Calculated properties

compound  symmetry  system  experiment  theory  result
layered perovskite distrontium ruthenate  -  spin polarization neglected  Sr2RuO4 (I4/mmm): volume 13.55 Å³/atom (100 K, diffraction)  r2SCAN  volume 13.6 Å³/atom
chalcopyrite copper indium diselenide  -  -  -  HSE06+D3  total magnetic moment per atom 0.00 μB/atom
Bi₃Sb  R3m, no. 160  -  -  rev-vdW-DF2  total magnetic moment per atom 0.00 μB/atom
Nb₁₅IrC₈  Cm, no. 8  -  -  PBEsol  volume 13.6 Å³/atom
MgRhIn4  I4/mcm  -  -  r²SCAN+rVV10  volume 21.3 Å³/atom
Zr₂TcAl  P4/mmm, no. 123  -  -  r2SCAN  modulus of rigidity 73 GPa; E-modulus 186 GPa
Na₃Mg₂SbS₆  C2/m, no. 12  -  -  the study of doping limits (r²SCAN, against HSE06's band edges)  upper limit of the Fermi level under n-type doping, measured down from the CBM -0.107 eV; p-type Fermi-level pinning energy above the valence-band maximum 0.51 eV
Sr₅Fe₅O₁₄  C2/m, no. 12  -  -  r2SCAN  ΔEf -2.33 eV/atom
ZnSiF6  R-3  -  -  r²SCAN+rVV10  ΔEf -3.15 eV/atom
Mg8Cd7SnO16  P-1  -  -  r²SCANh  computed energy gap including spin-orbit interaction 1.67 eV; mass per unit volume 6.24 g cm⁻³; energy above the convex hull of competing phases 140 meV/atom
Cu2SiTeS2  Imm2  -  -  HSE06  computed smallest valence-to-conduction band separation at the same k-point 1.89 eV; computed energy gap including spin-orbit interaction 1.54 eV
TmOs2Si2  I4/mmm  (001) surface  -  r2SCAN  vacuum work function 2.67 eV
NdThPd₆  P4/mmm, no. 123  -  -  r2SCAN  mass per unit volume 11.57 g cm⁻³; energy above the convex hull of competing phases -9 meV/atom; density of states at the Fermi energy 0.14 per eV per atom
Ba₂NbO₄(001) slab  I4/mmm, no. 139  -  -  r2SCAN  vacuum work function 2.28 eV
SrGaGeH  P3m1, no. 156  -  -  QSGW with the vertex  bandgap Eg (QSGW + vertex) 1.22 eV; minimum direct band gap from QSGW with vertex corrections 1.44 eV
CaAl2Si2-type BaCd2As2  P-3m1  -  band gap 0.4 eV (CaAl2Si2-type trigonal, ceramic, four-probe electrical resistivity versus temperature)  HSE06  computed smallest valence-to-conduction band separation at the same k-point 0.99 eV
HfZr₃O₈  P1̄, no. 2  -  -  r²SCAN+rVV10  volume 11.6 Å³/atom
Ag₂GeTeSe₂(010) slab  Imm2, no. 44  -  -  r²SCAN+rVV10  vacuum work function 4.97 eV
Ba₂Rh₂In(111̄) slab  C2/c, no. 15  -  -  r²SCAN+rVV10  γ_surf 0.73 J/m2
LiPr2(CN2)2F3  C2/c  -  -  r2SCAN  bulk modulus K 103 GPa
BaAs2  Pc  -  -  HSE06 with spin-orbit coupling  ΔEg (smallest vertical gap minus band gap, HSE06 with SOC) 0.03 eV; HSE06 band gap reduction due to spin-orbit coupling 0.01 eV
Ta₅Se₂  I4/mmm, no. 139  -  -  r²SCAN+D4  sliding energy barrier 5.92 meV/Å^2; interlayer sliding barrier (at the harder gap if there are two) 5.92 meV/Å^2
Pd20Zn3P6  Fm-3m  -  -  r2SCAN  ΔEf -0.48 eV/atom
Ag2InAlO4  P2/m  (11-1) surface  -  r2SCAN  γ_surf 0.72 J/m2